1. La$_2$Y$_3$LuO$_9$ in P3m1, Lu$_{\mathrm{Y}}$[0] defect (site 2 of 3), 45-atom supercell: HSE calculated max. energy gap near E$_F$ 5.501 eV, calculated E$_{gap}$ (HOMO-LUMO) 5.501 eV
2. MgLa2GeO6 in R-3, Li substituting for Ge, 1 in 4: DD-r2SCANH calculated max. energy gap near E$_F$ 4.423 eV, total spin magnetic moment of the cell 3 Bohr magnetons, maximum atom-resolved spin moment 0.416 Bohr magnetons
3. Na$_2$CdPbO$_4$ in P2/m, Va$_{\mathrm{Na}}$[0] defect (site 2 of 2), 32-atom supercell: LC-ωPBE calculated max. energy gap near E$_F$ 3.044 eV, calculated E$_{gap}$ (HOMO-LUMO) 0.286 eV, total spin magnetic moment of the cell 1 Bohr magnetons, maximum atom-resolved spin moment 0.158 Bohr magnetons
4. Mg$_5$VO$_6$ in C2/m, F$_{\mathrm{i}}$[0] defect, 36-atom supercell: GGA-PBEsol calculated max. energy gap near E$_F$ 2.187 eV, calculated E$_{gap}$ (HOMO-LUMO) 0.197 eV
5. CsNa$_2$SbSe$_4$ in I$\bar{4}$2m, Sb$_{\mathrm{Na}}$[0] defect, 32-atom supercell: DFT-LDA calculated max. energy gap near E$_F$ 0.964 eV, calculated E$_{gap}$ (HOMO-LUMO) 0.227 eV
6. hexagonal perovskite Ba$_3$CaRu$_2$O$_9$, Ca$_{\mathrm{i}}$[0] defect, 30-atom supercell: GW (G₀W₀@r2SCAN) (remark: not the ground state; doubtful: a missing or small moment may come from starting with too little spin, or none) calculated max. energy gap near E$_F$ 1.119 eV, calculated E$_{gap}$ (HOMO-LUMO) 1.119 eV
7. SeS in P2$_1$2$_1$2$_1$, Te$_{\mathrm{Se}}$ defect (site 2 of 2), 1/16 substitution: rVV10 calculated max. energy gap near E$_F$ 0.930 eV, calculated E$_{gap}$ (HOMO-LUMO) 0.930 eV
8. GaSH in P1, Al$_{\mathrm{Ga}}$ defect (site 2 of 2), 1/8 substitution: HSE06+D3(BJ) calculated max. energy gap near E$_F$ 3.024 eV, calculated E$_{gap}$ (HOMO-LUMO) 3.024 eV
9. Hf$_2$N$_2$Se in P6$_3$/mmc, Ge$_{\mathrm{N}}$ defect, 1/16 substitution: GGA-PBEsol (remark: doubtful) calculated max. energy gap near E$_F$ 0.523 eV
10. K2PdO2 in Cmc21, neutral O vacancy (7-fold site), 30-atom cell: DD-r2SCANH calculated max. energy gap near E$_F$ 3.122 eV, calculated E$_{gap}$ (HOMO-LUMO) 3.122 eV
11. Pb$_3$Ti$_2$SnO$_9$ in Pmm2: GGA-PBEsol calculated max. energy gap near E$_F$ 2.000 eV, calculated E$_{gap}$ (HOMO-LUMO) 2.000 eV
12. Bi$_3$InSe$_6$ in Cm: HSE06+D3(BJ) calculated max. energy gap near E$_F$ 0.782 eV, calculated E$_{gap}$ (HOMO-LUMO) 0.782 eV; vs measured: Bi1.5In0.5Se3 (alloy, R-3m): band gap 0.6 eV (film, optical)